1. ScHf3Zr2 in P-62m: MACE-MPA-0 (machine-learned potential) average volume per atom 22.8 Å³/atom
2. WAlSe2S2 in #65: HISS theoretical energy band gap 0.00 eV
3. CaAl2As2 in #166: r2SCAN harmonic average of the effective mass of holes over crystal directions 0.196 mₑ
4. MgZnSe2 in #115, biaxially strained by +0.75% in the (001) plane: LDA average volume per atom 23.6 Å³/atom
5. LaGeN2F in Cmcm, -0.8% uniaxial strain along [100]: PBEsol+D3 average volume per atom 15.0 Å³/atom
6. CsAuMgTe2 in #67, biaxially strained by -3% in the (010) plane: RS-DDH theoretical smallest direct gap 3.392 eV
7. RbZnP in #129: mBJ theoretical smallest direct gap 1.292 eV
8. BaCa in #59, at the lattice parameters of BaSr: PBEsol theoretical energy band gap 0.00 eV
9. Cu2MnI4 in #121: PBEsol ΔEf -0.39 eV/atom
10. MgGeSe2 in #164: HSE06 theoretical energy band gap 1.37 eV
11. In3NPAs in Imm2: PBEsol (remark: without LO-TO splitting) maximum zone-center phonon frequency (no LO-TO splitting) 398 cm^-1
12. Zr3MnO in #221, -3% axial strain in the [110] direction: r2SCAN (remark: without LO-TO splitting) maximum zone-center phonon frequency (no LO-TO splitting) 546 cm^-1
13. thortveitite (Sc2Si2O7), +1% axial strain in the [001] direction: optB86b-vdW average volume per atom 11.7 Å³/atom [experiment: unstrained Sc2Si2O7 (C2/m): volume = 11.47 Å³/atom (diffraction)]
14. SrPbCdO2Cl2 in #8: SevenNet-l3i5 (machine-learned potential) average volume per atom 22.7 Å³/atom
15. Rb2CdF2Cl2 in #139, P = 6 GPa: PBEsol average volume per atom 20.3 Å³/atom
16. Ga4Al3Sb4As3 in #160: r2SCAN+rVV10+SOC (remark: doubtful: it includes the strain energy of another functional's geometry) ΔEf -0.32 eV/atom
17. ScPtAg2 in #123, P = 10 GPa: r2SCAN average volume per atom 16.3 Å³/atom
18. In2Au2Sn in #164: mBEEF (remark: doubtful) near-Fermi-level density of states (DOS, window half-width ≈ 0.2 eV) 0.359 states/eV per atom
19. Sb3AlN3P in #156: MN15-L near-Fermi-level density of states (DOS, window half-width ≈ 0.2 eV) 0.120 states/eV per atom
20. NaAg2InCl6 in #146: LDA (VWN) theoretical energy band gap 1.65 eV
21. MgHg4STe4 in I-4m2, +1.5% biaxial strain in the (001) plane: MACE-MPA-0 (machine-learned potential) lowest q = 0 optical phonon frequency ν_opt (minus sign if imaginary) 21.14 cm^-1
22. C54-TiSi2: HSE06 lowest q = 0 optical phonon frequency ν_opt (minus sign if imaginary) 195.2 cm^-1
23. Li2ThGeSe2S2 in #10: HSE06 (remark: doubtful: the cell and its end members may not have kept one structure) mixing energy relative to Li2ThGeSe4 and Li2ThGeS4 in the P2/m structure 28.36 meV atom⁻¹
24. ZnAlInO4 in #74: HSE06 (remark: doubtful: it includes the strain energy of another functional's geometry) mixing energy relative to ZnAl2O4 and ZnIn2O4 in the Fd-3m structure 70.10 meV atom⁻¹
25. Ag2GeTeO6 in #146: HSE06 theoretical energy band gap 2.09 eV
26. PtCu2Al in #123: PBEsol lowest q = 0 optical phonon frequency ν_opt (minus sign if imaginary) 124.9 cm^-1, phonon resistivity ρph perpendicular to c at room temperature 8.405 micro-ohm cm, ρph(300 K) along c 14.18 micro-ohm cm, electron-phonon coupling constant λ 0.360, electronic MFP λe (T = 300 K) 10.57 nm
27. Pb2Br2ICl in #6: HSE06 theoretical energy band gap 3.22 eV
28. Cs3RbCu2P2 in #6: r2SCAN+D4+SOC average volume per atom 31.7 Å³/atom
29. TiPt2S5Se in #156: rVV10 lowest q = 0 optical phonon frequency ν_opt (minus sign if imaginary) 29.09 cm^-1
30. InGa4Al2As7 in #160: PET-OMat-S (machine-learned potential) elastic constant C44 31.52 GPa, Hill-averaged Poisson ratio 0.248, Vickers hardness predicted by an empirical model 5.397 GPa, longitudinal wave velocity of the polycrystalline aggregate 4.766 km/s, transverse acoustic velocity vT in polycrystalline form 2.757 km/s, Debye temperature (elastic) 313.6 K
31. Mo6GeSi in #200: HSE06 (remark: without LO-TO splitting) maximum zone-center phonon frequency (no LO-TO splitting) 329 cm^-1
32. Ca4Mg4SnGe3 in #107: PBEsol compression modulus 46 GPa